mercury monoxide (HgO) (No. 87) by hybrid DFT (HSE06) => calculated minimum direct band gap 2.93 eV
EuB₂O₃F₂ (No. 147) by DFT (r2SCAN) => calculated minimum direct band gap 1.57 eV
Ta₂NaKO₆ (No. 225) by r2SCANh => calculated minimum direct band gap 3.52 eV, calculated SOC-corrected band gap 3.38 eV, density ρ 6.96 g/cc, E_hull (compound itself excluded from the hull) 14 meV/atom
antimony(V) fluoride (SbF₅) (No. 4) by r2SCAN+U => calculated minimum direct band gap 4.98 eV
Ba2MgF6 (I4/mmm) by hybrid DFT (HSE06) => calculated minimum direct band gap 9.11 eV, density ρ 5.06 g/cc, E_hull (compound itself excluded from the hull) 26 meV/atom
NbTe2Br2 (C2/m) by hybrid DFT (HSE06) => calculated minimum direct band gap 0.88 eV, calculated SOC-corrected band gap 0.75 eV
GeSe2 (Fdd2) by hybrid DFT (HSE06) => calculated minimum direct band gap 2.53 eV; vs measured: GeSe2 (P21/c): band gap 2.5 eV (crystalline)
Bi4NiCoO8 (Pba2) by r2SCAN+U => calculated minimum direct band gap 1.94 eV
FeMnF₆ (No. 15) by r2SCANh => calculated minimum direct band gap 2.11 eV, density ρ 3.72 g/cc
CsLu3O5 (C2/m) by r2SCANh => calculated minimum direct band gap 3.61 eV, density ρ 8.12 g/cc, E_hull (compound itself excluded from the hull) 95 meV/atom
RbLu2AuO4 (P-3m1) by hybrid DFT (HSE06) => calculated minimum direct band gap 3.63 eV, density ρ 8.99 g/cc
Y4Bi2Te3 (P-3m1) by hybrid DFT (HSE06) => calculated minimum direct band gap 1.30 eV
AlKS₂ (No. 19) by hybrid DFT (HSE06) => calculated minimum direct band gap 4.53 eV
cadmium hafnate (CdHfO₃) (No. 161) by hybrid DFT (HSE06) => calculated minimum direct band gap 4.05 eV
Ge₂As₂Te (No. 36) by hybrid DFT (HSE06) => calculated minimum direct band gap 1.06 eV
V₂AgKO₆ (No. 15) by DFT (r2SCAN) => calculated minimum direct band gap 2.27 eV
TlPb2ScS4 (Cmmm) by hybrid DFT (HSE06) => calculated minimum direct band gap 1.82 eV
CaIrO3-type sodium nickel trifluoride by DFT (r2SCAN) => calculated minimum direct band gap 3.42 eV
CdBiO₂I (No. 12) by hybrid DFT (HSE06) => calculated minimum direct band gap 3.51 eV; vs measured: CdBiO2I (alloy, I4/mmm): band gap 2.52 eV (nanostructure, optical absorption edge)
PdRb₂Po₂ (No. 71) by hybrid DFT (HSE06) => calculated minimum direct band gap 1.61 eV, density ρ 6.03 g/cc, E_hull (compound itself excluded from the hull) -5 meV/atom
anhydrous potassium alum (KAl(SO₄)₂) (No. 147) by hybrid DFT (HSE06) => calculated minimum direct band gap 8.07 eV, density ρ 2.68 g/cc, E_hull (compound itself excluded from the hull) -35 meV/atom; vs measured: KAl(SO4)2 (P321): density 2.75 g/cm³
MoBe₂ZnN₄ (No. 82) by r2SCANh => calculated minimum direct band gap 3.22 eV, density ρ 5.01 g/cc
Bi₂SrLi₄ (No. 166) by DFT (PBE) => calculated minimum direct band gap 0.70 eV
BiLaRa₂O₆ (No. 87) by hybrid DFT (HSE06) => calculated minimum direct band gap 3.74 eV